Benchmark for alpha-LiZnPO4

Volume
- calculated, BLYP: 12.81 Å³/atom
- calculated, HSE06: 12.16 Å³/atom
- calculated, RPBE: 13.07 Å³/atom
- calculated, r²SCAN+D3: 11.71 Å³/atom
- calculated, r²SCAN+rVV10: 11.73 Å³/atom
- calculated, r²SCAN: 11.95 Å³/atom
- calculated, LDA: 11.43 Å³/atom
- calculated, r²SCAN+D4: 11.76 Å³/atom
- calculated, PBE+D3: 11.99 Å³/atom
- calculated, revPBE+D3: 11.9 Å³/atom
- calculated, GGA-PBE: 12.51 Å³/atom
- calculated, B3LYP: 12.38 Å³/atom
- calculated, GGA-PBEsol: 12.03 Å³/atom
- calculated, PBE0: 12.14 Å³/atom
- lab: 11.97 Å³/atom (diffraction)
- lab: 12.02 Å³/atom (diffraction)